First-principles data

formula, symmetry, functional, result, experiment
NdFeSi2, "Cmcm, #63", r²SCAN, atomic volume 18 Å^3/atom, volume 17.18 Å³/atom (diffraction)
MgPd14Cu, "Amm2, #38", r²SCAN, ⟨V_Bader⟩(Mg) 5.3 Å³; ⟨V_Bader⟩(Pd) 15.7 Å³; ⟨V_Bader⟩(Cu) 12.6 Å³, -
Sb2O2(Se2O5)(SeO3)2, "Pc, #7", r²SCAN, hull distance 0.0 meV per atom; atomisation energy per atom 3.72 eV/atom; mass density 4.77 g/cm^3; ΔEf with SOC -0.967 eV/atom, -
C4H10O, "P1, #1", r2SCAN+rVV10, elastic constant C11 29.0 GPa; elastic constant C12 6.0 GPa; elastic constant C13 5.7 GPa; elastic constant C22 17.1 GPa; elastic constant C23 12.1 GPa; elastic constant C33 16.8 GPa, -
La5Pt2N2, "Ima2, #46", r2SCAN+rVV10, average net Bader charge per La atom 1.51 e; average net Bader charge per Pt atom -1.99 e; average net Bader charge per N atom -1.79 e, -
Sn3O2F2, Pnma, HSE, calculated band gap Eg 2.9 eV, -
LaMn4Sb12, "Im-3, #204", r²SCAN, absolute value of the spin moment μS at the Mn site (SOC included) 3.53 μ_B, -
Ga4Al2Bi, "C2/m, #12", r²SCAN, reflectance at a wavelength of 450 nm 85 %; reflectance at a wavelength of 550 nm 85 %; reflectance at a wavelength of 633 nm 86 %; reflectance at a wavelength of 650 nm 86 %, -